## BiSbSe3 (space group Cm)
HSE06@PBE results
remark: doubtful: the step to a band edge, which was taken from another method's bands, may not hold here
computed band gap: 0.60 eV

## HfC, (110) film, about 14 Å thick
DFT (LDA) results
computed band gap: 0.00 eV

## Rb2NaCoF6 (space group Fm-3m)
DFT-r2SCAN results
computed band gap: 0.00 eV

## Al1 Ga1 O3 (space group R3c)
DFT (LDA) results
computed band gap: 4.03 eV
experiment: Al1 Ga1 O3 (alloy, R-3c): band gap 6.45 eV (film, XPS energy-loss onset)

## In1 Sb1, film with its surfaces parallel to the (110) planes, approximately 9 Å thick, with As on the outermost Sb sites
DFT-PBEsol results
computed band gap: 0.56 eV

## Al1 As4 B3 (space group P-43m)
DFT-r2SCAN results
computed band gap: 1.05 eV

## Al5Ga3P7Sb (space group Cm)
DFT (LDA) results
computed band gap: 0.43 eV

## ordered W0.5Mo0.5Se0.5Te0.5S (space group P3m1)
DFT-PBEsol results
computed band gap: 0.56 eV

## Ba1 O6 Pb1 Ti2 (space group Pmm2)
DFT-PBE results
computed band gap: 2.11 eV

## ordered In0.75Al0.125Ga0.125N (space group Cm)
HSE06@PBE results
computed band gap: 1.24 eV

## ordered In0.25Ga0.25Al0.5N (space group Pm)
GW (G0W0 from PBE) results
computed band gap: 2.83 eV

## S2 Ti1 (110) surface (space group I-42d), 7.6 Å slab
HSE03 results
computed band gap: 1.73 eV
experiment: bulk S2 Ti1 (C6, P-3m1): optical gap 0.7 eV (298 K, Ti1+xS2, x near 0)

## Ge2 Mn1 Ni2 (001) surface (space group Cmcm), 9.9 Å slab
DFT-PBEsol results
computed band gap: 0.00 eV

## BSb (space group F-43m)
r2SCAN+D3(BJ) results
computed band gap: 0.85 eV

## BeZn2S2Te (space group Imm2)
HSE06@PBE results
computed band gap: 2.23 eV

## Al2 Ge1 O7 Si1 (010) surface (space group Cm), 7.8 Å slab
PBE0@PBE results
computed band gap: 5.55 eV